Q: What does PET-OMAD-S (machine-learned potential) give for monoclinic Bi5Sb3Te12 [Pm, #6]?
A: The Voigt–Reuss–Hill shear modulus is 8.42 GPa, the E_VRH is 22.54 GPa, the Hill-averaged Poisson ratio is 0.338, the longitudinal wave velocity of the polycrystalline aggregate is 2.151 km/s, the speed of sound (shear waves, polycrystal) is 1.064 km/s and the Debye temperature (elastic) is 111.0 K.

Q: What does PBE+D3(BJ) give for trigonal Y2Bi2AsCl [P3m1, #156]?
A: The cell volume per atom is 28.9 Å3/atom.

Q: What does HSE06@PBE give for GeSi7 [C2/m] (+0.75% biaxial strain in the (010) plane)?
A: The computed band-gap energy is 1.07 eV.

Task: estimate the DFT (PBE) result for orthorhombic In3As2Sb [Imm2, #44] (uniaxially strained by -3% along [100]).
Answer: largest Sb–ligand distance in the first coordination shell 2.859 Å and mean strain normal to the load axis 0.785 %

Q: What does MACE-MPA-0 (machine-learned potential) give for monoclinic TaNb2W3C5 [Cm, #8] (under biaxial strain of +2% in the (010) plane)?
A: The cell volume per atom is 12.1 Å3/atom.

Measurements on MgY (Pm-3m) find a volume of 27.37 Å³/atom (diffraction).
Q: What does PET-OMat-S (machine-learned potential) give for B2 MgY?
A: The cell volume per atom is 27.4 Å3/atom.

Q: What does r2SCAN meta-GGA give for rhombohedral ordered SnS1.25Se0.75 [R3m, #160] (uniaxially strained by -0.75% along [1-100])?
A: The mean strain normal to the load axis is 0.173 %.

Q: What does DFT-LDA give for hexagonal MoSb [P6_3/mmc, #194]?
A: The density of electronic states g(E) within roughly 0.2 eV on either side of the Fermi level is 0.666 states/eV per atom and the average Fermi velocity is 4.006 10⁵ m/s.

Experiment gives ZrGeO4 (I41/a) a volume of 10.41 Å³/atom (diffraction).
Q: What does r2SCAN meta-GGA give for orthorhombic zirconium orthogermanate [Cmmm, #65]?
A: The cell volume per atom is 11.1 Å3/atom.

Task: estimate the DFT-LDA result for a sheet of Ta3VSe8.
Answer: ΔH_f -0.74 eV per atom

Task: estimate the DFT (PBEsol) result for tetragonal bismuth oxyselenide [I4/mmm, #139].
Answer: frequency of the lowest Γ-point optical mode (negative values denote imaginary frequencies) 54.77 cm^-1

Task: estimate the DFT-LDA result for orthorhombic Cs2PbCdBr6 [Pmm2, #25].
Answer: ΔH_f -1.50 eV per atom

Task: estimate the LDA+SOC result for a sheet of ordered ZrS1.5Se0.5 (biaxially strained in plane by -0.8%).
Answer: ionisation energy 6.83 eV

Task: estimate the r2SCAN+D3(BJ) result for MgSn5O6 [Cm] (at 9 GPa).
Answer: largest O–ligand distance in the first coordination shell 2.189 Å and volume change -14.04 %

Measurements on CsBSe3 (P21/c) find a = 7.57, b = 12.791, c = 6.171 Å (X-ray diffraction, on the paper's own axes).
Task: estimate the DFT (PBEsol) result for monoclinic CsBSe3 [P2_1/c, #14] (uniaxially strained by -3% along [010]).
Answer: unit-cell parameter a 7.624 Å, unit-cell edge length b 12.30 Å, c 6.187 Å, mass per unit volume 4.505 g/cm³, average nearest-neighbor distance 2.357 Å and distance from cesium to the closest atom in its first coordination shell 3.583 Å

Q: What does HSE06@PBE give for rhombohedral ordered Ga0.5Al0.5Sb [R3m, #160]?
A: The computed band-gap energy is 0.84 eV.